Computed values

## InSc₂N₃ (I4/mmm, tetragonal)
DFT-PBEsol results
calculated minimum vertical band gap: 0.460 eV

## AlGa₂P₃ (I-4m2, tetragonal)
HSE06@PBE results
calculated minimum vertical band gap: 2.502 eV

## Ca3AsCl3 (Pm-3m), on the lattice of Ca3PCl3
DFT (LDA) results
calculated minimum vertical band gap: 1.508 eV

## 2H-SnS₂, -3% biaxial strain in the (0001) plane, other dimensions held
GW (G₀W₀@PBEsol) results
calculated minimum vertical band gap: 2.620 eV
expt.: unstrained SnS2 (P-3m1): smallest direct gap = 2.88 eV (optical measurement)

## zincblende BAs, +1.2% biaxial strain in the (111) plane
PBE+D2 results
calculated minimum vertical band gap: 3.133 eV
expt.: unstrained BAs (F-43m): smallest direct gap = 4.12 eV (298 K, ellipsometry)

## Al₂PSb (P-4m2, tetragonal), -1% uniaxial strain along [100]
PBE+D3(BJ) results
calculated minimum vertical band gap: 0.570 eV

## GaInP₂ (P3m1, trigonal), +2.4% uniaxial strain along [0001]
HSE06@PBE results
calculated minimum vertical band gap: 1.306 eV
expt.: unstrained GaInP2 (alloy, F-43m): band gap = 1.9 eV (295 K)

## AlB₂P₂As (I-4m2, tetragonal), +1.5% uniaxial strain along [001], other dimensions held
GW (G₀W₀@PBE) results
calculated minimum vertical band gap: 1.505 eV

## LiBGeO4 (I-4), +1.6% biaxial strain in the (001) plane, other dimensions held
r2SCAN+rVV10 results
calculated minimum vertical band gap: 5.531 eV

## Mg3Sb2 (P-3m1)
GW (G₀W₀@PBE) results
calculated minimum vertical band gap: 1.692 eV

## CaBe2Sb2 (P-3m1)
HSE06@PBE results
calculated minimum vertical band gap: 1.789 eV

## CuAu-ordered AlGaN₂ (P-4m2, tetragonal)
DFT-PBEsol results
calculated minimum vertical band gap: 2.800 eV

## ScGaN2 (R-3m)
DFT (LDA) results
calculated minimum vertical band gap: 2.817 eV

## zincblende GaP, -1.6% biaxial strain in the (001) plane
AM05 results
calculated minimum vertical band gap: 1.967 eV
expt.: unstrained GaP (F-43m): smallest direct gap = 2.9 eV (0 K)

## sulvanite-type VCu₃Se₄
DFT-HSE06 results
calculated minimum vertical band gap: 2.144 eV

## B1 SrS, +3.6% uniaxial strain along [111]
HSE06@PBE results
calculated minimum vertical band gap: 3.938 eV
expt.: unstrained SrS (NaCl type, Fm-3m): smallest direct gap = 4.83 eV (single crystal, 2 K, direct gap at X point)

## antifluorite Na₂Se (Fm-3m, cubic)
DFT-HSE06 results
calculated minimum vertical band gap: 3.021 eV

## Al₂GaInN₄ (I-4, tetragonal)
DFT-PBE results
calculated minimum vertical band gap: 2.122 eV

## MgZnTe2 (P-4m2)
PBE0 results
calculated minimum vertical band gap: 3.232 eV

## BN (F-43m), -2% uniaxial strain along [110]
DFT-HSE06 results
calculated minimum vertical band gap: 10.27 eV
expt.: BN (hexagonal (h-BN), P63/mmc): smallest direct gap = 6.4 eV (film, 300 K, photocurrent spectroscopy)

## ScAuO2 (P63/mmc)
GW (G₀W₀@PBE) results
calculated minimum vertical band gap: 2.890 eV

## TiSiC₂ (P3m1, trigonal), -1% uniaxial strain along [0001]
DFT (LDA) results
calculated minimum vertical band gap: 1.001 eV

## AlScN₂ (P4/mmm, tetragonal), +1.2% uniaxial strain along [110]
B3LYP results
calculated minimum vertical band gap: 2.292 eV

## α-BeSO₄, +1% biaxial strain in the (001) plane
HSE06@PBE results
calculated minimum vertical band gap: 9.149 eV

## alpha-BeO
GW (G₀W₀@PBE) results
calculated minimum vertical band gap: 10.38 eV
expt.: band gap = 10.6 eV (wurtzite)

## C (Fd-3m, cubic), +1.6% biaxial strain in the (001) plane
SCC-DFTB (tight binding) results
calculated minimum vertical band gap: 6.256 eV
expt.: unstrained C (Fd-3m): smallest direct gap = 7.3 eV (ultraviolet reflectance with Kramers-Kronig analysis)

## BAlN₂ (P3m1, trigonal)
DFT-PBE results
calculated minimum vertical band gap: 4.911 eV

## AlInP₂ (P-4m2, tetragonal)
DFT-r2SCAN results
calculated minimum vertical band gap: 2.124 eV
expt.: Al0.5In0.5P (alloy, F-43m): smallest direct gap = 2.69 eV (film, 5 K)

## LiAsCl₆ (R-3, rhombohedral)
DFT (LDA) results
calculated minimum vertical band gap: 0.711 eV

## B1 CaO, +1.6% uniaxial strain along [111]
DFT-PBE results
calculated minimum vertical band gap: 4.043 eV
expt.: unstrained CaO (NaCl structure, Fm-3m): smallest direct gap = 6.88 eV (2 K, at X)

## zincblende GaAs, +2.4% uniaxial strain along [110]
GW (G₀W₀@PBE) results
calculated minimum vertical band gap: 1.090 eV
expt.: unstrained GaAs (zincblende, F-43m): band gap = 1.4 eV

## Zn₂MgSe₃ (I-4m2, tetragonal), on the lattice of MgZn2S3
HSE06@PBE results
calculated minimum vertical band gap: 3.399 eV